Crystal & Symmetry & Case & Functional & Remark & Result & experiment \\
\hline
BaSrZr2O6 & P4/mmm & -0.8% uniaxial strain along [100] & rigid-ion Morse (force field) & - & cell volume per atom 14.5 Å³ per atom & - \\
ZrNbSi2 & Pmc2_1 & - & TPSS & - & calculated electronic band gap 0.00 eV & - \\
MgSc2Ga2 & P4/mbm & (001) in-plane biaxial strain of +1.5% & SCAN & doubtful & E_strained − E_unstrained 1.344 meV atom⁻¹ & - \\
Al4P2AsSb & Pmm2 & at p = 8 GPa & DFT (PBEsol) & - & calculated electronic band gap 0.19 eV & - \\
sodium chromite & C2/m & applied [010]–[001] shear of +2.25% & DFT (r2SCAN) & - & mean nearest-neighbour (NN) spacing 2.089 Å; minimum first-shell coordination distance d_min of Cr 2.014 Å; longest center-to-vertex distance in the Cr coordination polyhedron 2.018 Å & - \\
Mn2RuPtP2 & Pmn2_1 & - & optB88-vdW & - & net spin moment 1.00 μB/atom & - \\
alpha-Sn & Fd-3m & +1.6% uniaxial strain along [001], other dimensions held & PET-OMAD-S (machine-learned potential) & without LO-TO splitting & top zone-centre optical mode 180 cm^-1 & Sn (diamond cubic (alpha-Sn), Fd-3m): highest zone-centre phonon 198 cm⁻¹ (film, 300 K, Raman spectroscopy) \\
silicon carbide & P3m1 & (10-10) in-plane biaxial strain of +1.2% & GLLB-SC & - & calculated electronic band gap 2.80 eV & unstrained SiC (6H, P63mc): band gap 2.9 eV (300 K, indirect) \\
Sr2HfSnO6 & P4/mmm & at p = 5 GPa & DFT (r2SCAN) & - & cell volume per atom 13.3 Å³ per atom & - \\
Li2TaAsO6 & R-3 & - & DFT (PBE) & - & density ρ 6.157 g cm⁻³; mean nearest-neighbour (NN) spacing 1.894 Å; a-axis length 5.055 Å; unit-cell edge length c 13.37 Å; average nearest-neighbor distance at the 6-coordinate As site 1.854 Å & - \\
Sn2CSiO8 & Cmmm & - & SevenNet-0 (machine-learned potential) & - & lowest optical-branch frequency at the BZ center (negative for an imaginary mode) -96.52 cm^-1 & - \\
CdI2-type tin(IV) selenide & - & (0001) in-plane biaxial strain of -2% & PBE+D3(BJ) & - & E_strained − E_unstrained 7.909 meV atom⁻¹; average in-plane normal stress (+ tensile, − compressive) -2.499 GPa & - \\
Ba4Mg2In2Si3Ge & Fmm2 & - & DFT (PBEsol) & - & cell volume per atom 29.8 Å³ per atom & - \\
Ga2AlP3 & Cmc2_1 & Cmc21-ordered, unlike-pair fraction 33% & DFT (PBEsol) & - & cell volume per atom 20.2 Å³ per atom & - \\
B13C2 & R-3m & - & DFT (r2SCAN) & - & heat of formation -0.11 eV atom⁻¹ & - \\
In2GaAlN4 & P3m1 & +1.6% biaxial (0001) strain at constant perpendicular cell length & DFT (PBEsol) & - & hole eff. mass (directional harmonic avg.) 0.245 m0; E_strained − E_unstrained 7.087 meV atom⁻¹; average in-plane normal stress (+ tensile, − compressive) 5.428 GPa & - \\
CdHgCa2S4 & P3m1 & - & DFT (PBE) & - & lowest optical-branch frequency at the BZ center (negative for an imaginary mode) 17.69 cm^-1 & - \\
MoVN2 & P4/mmm & - & r2SCAN+rVV10 & - & average Fermi velocity 4.407 10⁵ m/s & - \\
Zr2Nb3C2N3 & I4mm & +3% biaxial strain in the (100) plane & RPBE & - & electronic density of states near the Fermi level (within about 0.2 eV) 0.380 states/eV per atom & - \\
Li3Co2AuO6 & C2/m & - & DFT (PBEsol) & - & average nearest-neighbor distance at the 6-coordinate Au site 2.309 Å & - \\
titanium mononitride & - & +1.5% [111] uniaxial strain & rev-vdW-DF2 & - & electronic density of states near the Fermi level (within about 0.2 eV) 0.426 states/eV per atom; average Fermi velocity 6.956 10⁵ m/s; E_strained − E_unstrained 2.727 meV atom⁻¹; tension-positive uniaxial stress 6.243 GPa & - \\
HfZr3N4 & Pm-3m & - & DFT (PBEsol) & - & lowest optical-branch frequency at the BZ center (negative for an imaginary mode) 166.5 cm^-1 & - \\
high-temperature LaIr2Si2 & - & - & PET-MAD-S 1.6 (machine-learned potential) & - & cell volume per atom 17.6 Å³ per atom & LaIr2Si2 (I4/mmm): volume 17.18 Å³/atom (diffraction) \\
Ti2ZrSi2 & I4/mmm & - & DFT (PBEsol) & - & ρλ product along [001] 30.02 10⁻¹⁶ Ω m² & - \\